First-principles data

At the PBE level, orthorhombic HfMoP2 [Imm2, #44] (under uniaxial strain of -2.4% in the [100] direction) shows a longest distance from Hf to its first shell of neighbours of 2.622 Å and a mean transverse strain of 0.790 %.

According to r2SCAN+rVV10, hexagonal BN ((0001) plane strained biaxially by -3%) has a calculated smallest direct gap of 4.399 eV. In experiments on BN (hexagonal (h-BN), P63/mmc), the smallest direct gap is 6.4 eV (film, 300 K, photocurrent spectroscopy).

According to PET-OMAD-S+D3(BJ) (machine-learned potential), monoclinic Cd2Zr2P3Cl3 [C2/m, #12] (under uniaxial strain of +3% in the [001] direction) has an energy relative to the unstrained cell of 4.996 meV/atom and a uniaxial stress, positive in tension of 2.436 GPa.

At the SevenNet-0 (machine-learned potential) level, tetragonal GeSi5 [I-4m2, #119] shows a volume of 20.9 Å³ per atom.

According to PBEsol, trigonal ordered In0.375Al0.625N [P3m1, #156] has a calculated band gap of 0.39 eV.

At the PBEsol level, a 2D sheet of ordered Hf0.5Zr0.5Se2 shows a mean distance to the nearest neighbour of 2.658 Å, a height between the outermost atoms of 3.155 Å, a lattice constant a of 3.724 Å, a lattice constant b of 6.449 Å and a mean distance from the Se site to its 3 nearest neighbours of 2.665 Å.

According to PBE0@PBE, a 2D sheet of ordered GeS0.5Se0.5 (-1.2% in-plane biaxial strain) has a calculated band gap of 1.72 eV.

According to MACE-MPA-0 (machine-learned potential), tetragonal Ti2CN [P4/mmm, #123] ((001) plane strained biaxially by +1%) has a volume of 10.0 Å³ per atom.

At the PBEsol level, orthorhombic Na2YSe2F [Cmmm, #65] shows a transverse speed of sound in a polycrystal of 2.606 km/s and an elastic Debye temperature of 301.2 K.

At the HSEsol level, rhombohedral ordered Cs2Hf0.5Ti0.5Cl6 [R-3m, #166] (external pressure of 8 GPa) shows a calculated smallest direct gap of 3.475 eV.

According to rev-vdW-DF2, monoclinic FeNbSe4 [P2/m, #10] (external pressure of 1 GPa) has a longest distance from Fe to its first shell of neighbours of 2.460 Å and a change in volume of -2.539 %.

At the HSE06@PBE level, trigonal SrCa2F6 [P-3m1, #164] ((0001) plane strained biaxially by -3.6%) shows a calculated band gap of 9.45 eV.

At the PBE level, monoclinic ordered In0.5Ga0.5AlO3 [Cm, #8] shows a calculated smallest direct gap of 2.850 eV.

According to PBEsol, orthorhombic NaSi2N3 [Cmc2_1, #36] has a lattice constant a of 9.487 Å, a lattice constant b of 5.498 Å, a lattice constant c of 4.878 Å, a density of 3.163 g/cm³, a mean distance to the nearest neighbour of 1.830 Å and a shortest distance from Na to its first shell of neighbours of 2.401 Å. Measurements on NaSi2N3 (Cmc21) find a = 9.468, b = 5.502, c = 4.878 Å (293 K, powder X-ray diffraction, on the paper's own axes).

At the r²SCAN level, rhombohedral ordered ZnSn0.5Si0.5O3 [R3, #146] shows a volume of 10.1 Å³ per atom.

According to WC, tetragonal YGa2AlN4 [P-42m, #111] has a volume of 12.8 Å³ per atom.

According to SevenNet-l3i5 (machine-learned potential), LaPd2Si2 [I4/mmm] has a volume of 18.5 Å³ per atom.

According to MACE-MPA-0 (machine-learned potential), hexagonal Ru4HgPb [P-6m2, #187] (remark: without LO-TO splitting) has a highest zone-center phonon frequency of 207 cm⁻¹.

According to PET-MAD-S 1.6 (machine-learned potential), monoclinic ordered Ge0.5Si0.5O2 [P2_1/c, #14] ((010) plane strained biaxially by +1.2%) has a volume of 8.6 Å³ per atom.

At the PBE+D3(BJ) level, monoclinic SnMoTe4 [P2_1/m, #11] shows a density of states within about 0.4 eV of the Fermi level of 0.617 states/eV per atom.

According to PBEsol, trigonal ordered Hg0.5Zn0.5Se [P3m1, #156] (under uniaxial strain of -2.4% in the [1-100] direction) has a mean transverse strain of 0.798 %.

At the EAM (force field) level, cubic NiPt [Pm-3m, #221] (at the lattice parameters of NiAl) shows an elastic constant C11 of 90.67 GPa, an elastic constant C12 of 130.8 GPa and an elastic constant C44 of 57.52 GPa.

According to PBE+D3(BJ), rhombohedral ordered GaP0.2As0.8 [R3m, #160] has a formation energy of -0.33 eV per atom.

At the MACE-MPA-0 (machine-learned potential) level, rhombohedral MnPbO3 [R3c, #161] (remark: not the ground state) shows a volume of 12.5 Å³ per atom.

At the WC level, WC-type TaAs shows a calculated band gap of 0.00 eV.

According to r2SCAN+rVV10, tetragonal MoAs [I4_1md, #109] ((001) plane strained biaxially by +1%) has a density of states within about 0.2 eV of the Fermi level of 0.628 states/eV per atom and a mean Fermi velocity of 3.833 10⁵ m/s.

According to PBE, Sc2AlN3 [C2/c] has a volume of 10.6 Å³ per atom.

At the PBEsol level, rhombohedral ordered HfSSe0.25Te0.75 [R3m, #160] shows a volume of 25.8 Å³ per atom.

At the r²SCAN level, tetragonal ordered InP0.6Sb0.4 [I-4m2, #119] shows a bulk modulus of 56 GPa.

At the r²SCAN level, orthorhombic HfSnS4 [Imma, #74] shows a hole mass (harmonic mean over directions) of 0.739 m_e.

According to rigid-ion Morse (force field), rutile-type ZrO2 ((001) plane strained biaxially by -1%) has an energy relative to the unstrained cell of 3.610 meV/atom and a mean in-plane stress, positive in tension of -4.568 GPa.

According to r²SCAN, rhombohedral Mg4Zn3O7 [R-3m, #166] has a calculated band gap of 2.46 eV.